Br2F4K2Zr (#139) / DFT-HSE06 / compression modulus: 16 GPa
BaKMo6Se6 (#174) / optPBE-vdW / electronic DOS in a window of about ±0.4 eV centered on the Fermi energy: 0.329 states/eV per atom
C14H14N4O6 (P-1), -2.4% uniaxial strain along [010] / rVV10 (remark: doubtful) / me*: 4.03 mₑ
ZnIn2SnP4 (Amm2) / PET-OMat-S (machine-learned potential) / configurational energy (I-42m ordering taken as zero): 22.37 meV atom⁻¹
Mg4O8SiSn (#156), +2% strain applied along the [1-100] axis / GLLB-SC / me*: 0.54 mₑ
AlInMgS2Te2 (#5), in the CdAlInS2Te2 lattice / mBJ / me*: 0.34 mₑ
B2CoFe2 (#71) / SevenNet-0 (machine-learned potential) / minimum optical phonon frequency ω_min at the Γ point (imaginary modes negative): 192.2 cm-1
Cu8Ru (#139) / DFT (LDA) (remark: doubtful: it includes the strain energy of another functional's geometry) / ΔHf: 0.17 eV per atom
InAsS3Se (P1), on the lattice of InPS3Se / PET-OMat-S (machine-learned potential) / Voigt–Reuss–Hill shear modulus: 6.96 GPa / aggregate Young's modulus Y (VRH): 18.23 GPa / VRH Poisson's ratio: 0.310 / vL (polycrystal): 2.617 km/s / transverse acoustic velocity vT in polycrystalline form: 1.374 km/s / elastic Debye temperature θD: 151.8 K
HfN2Zn (#156) / DFT-r2SCAN / calculated energy gap: 2.64 eV
SO2 (P21) / SevenNet-l3i5+D3(BJ) (machine-learned potential) / mean atomic volume: 17.5 Å3/atom [experiment: SO2 (Aea2): volume 18.45 Å³/atom (143 K, diffraction)]
C6H2Ga2Cl2O4 (#2) / HSE06+D3 / calculated Eg^dir: 2.381 eV
HfReSe4 (#65) / DFT (LDA) / electronic DOS in a window of about ±0.2 eV centered on the Fermi energy: 0.907 states/eV per atom / near-EF spin polarization: -15.13 % / highest spin moment of any atom: 0.400 μ_B
WPd2Cu (Fmmm) / DFT-PBEsol (remark: doubtful: it relaxed to a cell whose proportions differ from the given one's by over 8%) / calculated energy gap: 0.00 eV
Ag4Co3Cu (#156) / rVV10 / ΔHf: 0.26 eV per atom
Au2CuSn (#225), at a pressure of 6 GPa / PET-OMat-S (machine-learned potential) (remark: without LO-TO splitting) / highest phonon wavenumber at q = 0 (without LO–TO splitting): 134 cm-1
Co2Si2Zr (#139) / DFT (LDA) / electronic DOS in a window of about ±0.2 eV centered on the Fermi energy: 0.510 states/eV per atom
RbSc2Se4Tl (#187), in the RbTlSc2S4 lattice / HSEsol / calculated Eg^dir: 2.347 eV
Al2FeIr2MnNb2 (#115) / DFT-r2SCAN / electronic DOS in a window of about ±0.2 eV centered on the Fermi energy: 0.183 states/eV per atom / near-EF spin polarization: 75.58 % / Voigt–Reuss–Hill shear modulus: 108.6 GPa / aggregate Young's modulus Y (VRH): 281.0 GPa / C11: 381.6 GPa / C12: 134.6 GPa
argon (Ar) (#229), at a pressure of 2 GPa / HSE06+D3 / mean atomic volume: 31.3 Å3/atom
AlAs2In3N2 (#8) / DFT-r2SCAN / ΔHf: -0.31 eV per atom
O4PtSn (#65), +0.75% equibiaxial strain in (100) / HSEsol / calculated Eg^dir: 1.520 eV / strain energy per atom: 2.550 meV atom⁻¹ / mean in-plane stress (negative in compression): 4.785 GPa
HgIn4Pd (#123) / DFT-PBEsol / mean atomic volume: 23.8 Å3/atom
Hg2MgMn2Te5 (#8), AFM stacking of FM (010) layers / BEEF-vdW / highest spin moment of any atom: 4.226 μ_B